First-principles data

| crystal | space group | case | theory | remark | result | observed |
|---|---|---|---|---|---|---|
| Al2ZnO4 spinel | Fd-3m, no. 227 | Ge at the Al position (GeAl), sublattice concentration 1/8 | DFT (PBEsol) | - | computed widest DOS gap near the Fermi level E_F 2.823 eV; computed ε(lowest unoccupied) − ε(highest occupied) 0.000 eV | - |
| BiSbSe2Te | R3m, no. 160 | isolated sheet, layer number N = 1 | PBE+D3(BJ) | - | computed direct gap E_g,dir 1.226 eV | bulk BiSbSe2Te (alloy, R-3m): band gap = 0.16 eV (300 K, onset of infrared transmittance) |
| In2CO | R3m, no. 160 | (11-20) surface plane, 7.4 Å thick film | DFT (r2SCAN) | - | ionization potential 4.95 eV | - |
| Ga3P2As | Imm2, no. 44 | - | PET-OMat-S (machine-learned potential) | - | volume 21.8 Å^3/atom | - |
| Ge3C | P3m1, no. 156 | (11-20) surface plane, 3.6 Å thick film | DFT (PBE) | - | density of states within about 0.2 eV of the Fermi energy 0.184 states/eV per atom | - |
| ordered W0.75Mo0.25 | Cmmm, no. 65 | - | EAM (force field) | - | volume 15.8 Å^3/atom | - |
| GeSb2Te4 | R3m, no. 160 | - | DFT (r2SCAN) | - | computed VBM–CBM gap 0.26 eV | - |
| WMoSe4 | Pmmn | sheet, 1 layer | r2SCAN+D3(BJ) | - | computed direct gap E_g,dir 1.597 eV | bulk WMoSe4 (alloy, P63/mmc): smallest direct gap = 1.6 eV (80 K, reflectance) |
| InScSi2O7 | C2, no. 5 | - | SevenNet-l3i5 (machine-learned potential) | - | mixing energy relative to In2Si2O7 and Sc2Si2O7 in the C2/m structure 4.510 meV atom⁻¹ | - |
| AlGa2NAs2 | I-4m2, no. 119 | - | DFT (PBE) | doubtful: it includes the strain energy of another functional's geometry | E_form -0.15 eV atom⁻¹ | - |
| ordered Ta0.5Nb0.5P2 | Cm, no. 8 | - | PET-OMat-S (machine-learned potential) | - | E_form -0.63 eV atom⁻¹ | - |
| SnSi3C2Ge2 | P3m1, no. 156 | Ga at the Sn position (GaSn), sublattice concentration 1/4 | DFT (r2SCAN) | - | length of lattice vector a 3.562 Å; c 12.07 Å; mean dopant-site bond length (CN = 3) 2.083 Å; relative change in volume per atom -2.284 % | - |
| trigonal Te | P3121 | (0001) surface, 9.9 Å film | PBEsol+D3 | doubtful: it includes the strain energy of another functional's geometry | γ_surf 0.51 J/m^2 | - |
| InGa2AsSb2 | P3m1, no. 156 | Sn at the Sb position (SnSb) (next to 1 Ga and 3 In), sublattice concentration 1/8 | DFT (LDA) | - | density of states within about 0.4 eV of the Fermi energy 0.125 states/eV per atom | - |
| RhLiRb2Cl6 | P-3m1, no. 164 | (10-10) surface plane, 11.9 Å thick film | DFT (PBEsol) | - | average nearest-neighbor distance ⟨d_NN⟩ 2.547 Å; slab thickness d between the centres of the outermost atoms 9.825 Å; minimum atomic pair distance r_min 2.342 Å | - |
| ordered In0.8Ga0.2As | Imm2, no. 44 | - | DFT (LDA) | - | E_form -0.22 eV atom⁻¹ | - |
| CuCaP | P63/mmc, no. 194 | (11-20) surface plane, 4.0 Å thick film | DFT (r2SCAN) | - | γ_surf 1.15 J/m^2 | - |
| Ga2BAs3 | P3m1, no. 156 | - | PBE0 | - | computed widest DOS gap near the Fermi level E_F 1.554 eV; computed ε(lowest unoccupied) − ε(highest occupied) 1.554 eV | - |
| L12 NiFe3 | Pm-3m, no. 221 | (111) surface plane, 8.0 Å thick film | WC | doubtful: it includes the strain energy of another functional's geometry | γ_surf 2.45 J/m^2 | - |
| 4H-NbSe2 | P-6m2 | sheet, 1 layer | MACE-MPA-0 (machine-learned potential) | doubtful: it includes the strain energy of another functional's geometry | E_form -0.85 eV atom⁻¹ | - |
| GdLaO2S | P3m1, no. 156 | F at the O position (FO) (next to 3 Gd and 1 La), 16.7% F doping | DFT (PBE) | - | length of lattice vector a 4.004 Å; c 6.803 Å; mean dopant-site bond length (CN = 4) 2.512 Å; relative change in volume per atom 1.437 % | - |
| B8N7P | Pm, no. 6 | Si at the B position (SiB) (site 6 of 8), 12.5% Si doping | DFT (r2SCAN) | - | density of states within about 0.4 eV of the Fermi energy 0.084 states/eV per atom | - |
| PtInSn | Pmmn | (010) surface, 6.8 Å film | DFT (PBEsol) | - | average nearest-neighbor distance ⟨d_NN⟩ 2.721 Å; slab thickness d between the centres of the outermost atoms 4.840 Å; minimum atomic pair distance r_min 2.651 Å | - |
| orthorhombic tridymite (SiO2) | C2221, no. 20 | (110) surface plane, 4.4 Å thick film | rigid-ion Morse (force field) | - | γ_surf 1.31 J/m^2 | SiO2 (phase not stated): mean surface energy = 0.307 J/m² (silica) |
| V2W2S7Se | Pm, no. 6 | Fe at the vanadium position (Fe_V) (next to 6 S), sublattice concentration 1/4 | PBE+D3(BJ) | - | density of states within about 0.4 eV of the Fermi energy 0.414 states/eV per atom; spin polarization around the Fermi energy 12.54 %; net μ_spin per cell 0.655 μB; maximum spin magnetic moment on a single atom 0.496 μB | - |
| CrI3 | P3112, no. 151 | - | DFT (LDA) | - | maximum spin magnetic moment on a single atom 3.356 μB | CrI3 (R-3): ordered moment = 3 μB (for Cr, 4 K, neutron powder diffraction) |
| MgNa2Se2 | Ibam, no. 72 | P at the Se position (PSe), sublattice concentration 1/12 | DFT (r2SCAN) | - | length of lattice vector a 6.976 Å; cell length b 11.47 Å; c 6.275 Å; mean dopant-site bond length (CN = 7) 2.927 Å; relative change in volume per atom -0.296 % | - |
| layered LiCoO2 | R-3m | - | DFT (PBE) | - | length of lattice vector a 2.848 Å; c 14.02 Å | a = 2.817, c = 14.059 Å (powder) |
| In4GaAlN6 | Cm | - | MACE-MPA-0 (machine-learned potential) | - | E_form -0.30 eV atom⁻¹ | - |
| TaNa2SbO6 | P21/c, no. 14 | - | DFT (r2SCAN) | - | volume 11.5 Å^3/atom | - |
| In3La | Pm-3m, no. 221 | Y at the La position (YLa), sublattice concentration 1/8 | DFT (PBE) | - | length of lattice vector a 4.784 Å; mean dopant-site bond length (CN = 12) 3.344 Å; relative change in volume per atom -1.087 % | - |
| CuZrSi2 | P4/nmm, no. 129 | Ge at the Si position (GeSi) (8-fold site), sublattice concentration 1/16 | DFT (PBEsol) | - | ΔE_sub 0.08 eV | - |